Computed values

[vdW-DF-cx] LiHgS [I4/mmm]: energy of formation = -0.6 eV/atom
[r²SCAN+rVV10] YP12I3 [P-1]: energy of formation = -0.4 eV/atom
[DFT (r2SCAN)] Li4ZnN2 [R-3m]: energy of formation = -0.5 eV/atom
[r²SCAN+rVV10] Sr3Pt2Bi2I [P6_3/mmc]: energy of formation = -1.1 eV/atom
[DFT (r2SCAN)] AlB2-type YB2: energy of formation = -0.6 eV/atom
[r²SCAN+rVV10] WO2F2·H2O [Pmn2_1]: energy of formation = -2.0 eV/atom
[r²SCAN+rVV10] K2LiBAs2 [Immm]: energy of formation = -0.4 eV/atom
[DFT (r2SCAN)] Mg2B3C [P-6m2]: energy of formation = -0.1 eV/atom
[DFT (r2SCAN)] Lu2NiPd [P4/mmm]: energy of formation = -0.7 eV/atom
[r²SCAN+D4] TaI2BrF6 [P1]: energy of formation = -2.3 eV/atom
[r²SCAN+rVV10] SrSn2Cl6 [P-62m]: energy of formation = -1.8 eV/atom
[hybrid DFT (HSE06)] Mg8H15F [Cm]: energy of formation = -0.4 eV/atom
[DFT-PBE] D03 Fe3Ge: energy of formation = -0.1 eV/atom
[DFT (r2SCAN)] Hf2SnB2 [P-6m2]: energy of formation = -0.8 eV/atom
[DFT (r2SCAN)] ScNbB3 [Cmcm]: energy of formation = -0.9 eV/atom
[r²SCAN+D4] ZnSb2O3Cl2 [R32]: energy of formation = -1.4 eV/atom
[r²SCAN+rVV10] NaLuCdTe3 [Cmcm]: energy of formation = -1.1 eV/atom
[hybrid DFT (HSE06)] RbZnSb [P6_3/mmc]: energy of formation = -0.5 eV/atom
[r²SCAN+rVV10] LiSn2Se3 [P-3m1]: energy of formation = -0.7 eV/atom
[DFT (r2SCAN)] VMo2Re [F-43m]: energy of formation = -0.2 eV/atom
[HSE06+D3] ZrSeS [P3m1]: energy of formation = -1.6 eV/atom
[DFT (r2SCAN)] Sc2ZrSb2Te [P6_3/mmc]: energy of formation = -1.1 eV/atom
[r²SCAN+rVV10] phenakite-type Li2BeF4: energy of formation = -3.3 eV/atom; vs measured: formation enthalpy = -2273 kJ/mol (298 K, Kubaschewski's thermochemical tables)
[DFT-PBE] NaCdAs [Pnma]: energy of formation = -0.4 eV/atom